formula & symmetry & system & theory & calculated minimum direct band gap [eV] & expt. \\
\hline
ScNbO4 & P-4m2 & - & PBEsol & 2.187 & ScNbO4 (monoclinic wolframite-type, P2/c): band gap = 4.8 eV (powder, UV-vis diffuse reflectance) \\
Hf2SnSiO8 & I-4m2 & -1% biaxial strain in the (100) plane & HSE06@PBE & 5.264 & - \\
SnSc2Te4 & R-3m & - & LDA (VWN) & 0.684 & - \\
YGaN2 & R-3m & - & PBEsol & 1.640 & - \\
ordered Sn0.2Ge0.4Si0.4 & R3m & under an applied pressure of 2 GPa & r2SCANh & 0.617 & - \\
PbBr2 & Cmce & - & PBE0@PBE & 4.107 & PbBr2 (Pnma): band gap = 4.23 eV (from exciton spectrum) \\
defect chalcopyrite HgGa2Se4 & - & - & WC & 0.890 & smallest direct gap = 1.95 eV (thiogallate, 300 K, optical) \\
ordered Mg0.5Zn0.5O & P-4m2 & biaxially strained by +1.2% in the (100) plane & HSE06@PBE & 3.488 & Mg0.5Zn0.5O (alloy, P63mc): band gap = 4.5 eV (film) \\
GaS & - & sheet, -0.75% uniaxial strain in its plane, at right angles to a shortest lattice vector & PBE & 2.964 & - \\
K4ZnP2 & R-3m & +4.5% shear deformation between [0001] and [1-100] & HSE06@PBE & 1.688 & - \\
Hf2ZrS3Se3 & - & two-dimensional structure & PBE & 0.747 & - \\
ordered W0.75Mo0.25O3 & I4mm & biaxially strained by +0.5% in the (001) plane & PBE & 0.322 & - \\